Computed values

aluminum-doped Si–5% Ge alloy grown at 580 °C with a dopant concentration of 10^16.1 cm⁻³ was studied in r²SCAN (remark: an upper limit), where its log10 of the compensating charge per cm³ equals 12.
Within HSE06, CaMg<sub>2</sub>F<sub>6</sub> (P-31m) is found to have a volume of 12.6 Å³ per atom.
Within r2SCAN, ThCuAs2 (P4/nmm) is found to have a magnetic moment of 0.00 μB per atom.
NbTe<sub>3</sub> (P2<sub>1</sub>/m) was studied in rev-vdW-DF2, where its density equals 7.25 g/cm³, its energy above competing phases equals 58 meV/atom and its states at Fermi level equals 0.41 per eV per atom.
Within r²SCAN, the gold (100) surface with successive layers of MgO, NiO and MgO at a compressive strain of 2% is found to have a work function of 3.46 eV, an ordering energy of 146 meV and a work of separation of 0.616 J/m².
Y2O2ICl (R3m) was studied in r2SCAN, where its volume equals 22.2 Å³ per atom.
Within a hybrid's calculation of manganese's light (HSE06 ΔSCF on r²SCAN+U's structure, scaled to measurement), double perovskite Ca<sub>2</sub>MgTeO<sub>6</sub> is found to have an energy of Mn²⁺'s emission of 1.88 eV.
Within PBE, an YRhPb(10-11) slab (P-62m) is found to have a surface energy of 1.04 J/m².
a LaPt(110) slab (Pm-3m) was studied in r²SCAN+rVV10, where its surface energy equals 0.97 J/m².
monoclinic scandium oxyfluoride was studied in r2SCAN, where its calculated least direct gap equals 5.17 eV.
CaPt (Pm-3m) (spin polarization neglected) was studied in r²SCAN+rVV10, where its density equals 9.56 g/cm³, its cohesive energy equals 5.05 eV/atom and its states at Fermi level equals 0.243 per eV per atom.
Within r2SCAN, Ac<sub>2</sub>O<sub>2</sub>(SO<sub>4</sub>) (C2/c) is found to have a hole self-trapping energy of 0.73 eV and a depth of the self-trapped hole's level of 2.12 eV.
CaCrO<sub>4</sub> (calcium chromate) (I4<sub>1</sub>/amd) was studied in HSE06, where its calculated least direct gap equals 3.68 eV.
Mg<sub>2</sub>PtAg (Fm-3m) was studied in LDA, where its density equals 9.25 g/cm³ and its states at Fermi level equals 0.31 per eV per atom.
Within r²SCAN, against HSE06's band edges, interstitial H (H<sub>i</sub>) in AgZn<sub>2</sub>InTe<sub>4</sub> (I-42m) is found to have a defect's donor level, below the conduction-band bottom of 0.52 eV, a defect's acceptor level, above the valence-band top of 0.95 eV and a defect's deepest level, from the nearer band edge of 0.52 eV.
a D022 VNi<sub>3</sub>(101) slab (spin polarization neglected) was studied in PBE, where its surface energy equals 2.82 J/m².